Calculated properties

compound; space group; case; functional; calculated band gap E_g [eV]; lab value
β-tin; I4_1/amd, no. 141; uniaxial strain ε = +3% along [110]; HISS+SOC; 0.0; unstrained Sn (I41/amd): band gap = 0 eV (a metal, no gap)
Mg2ZnN2; I4/mmm, no. 139; -; HSE06; 1.3; -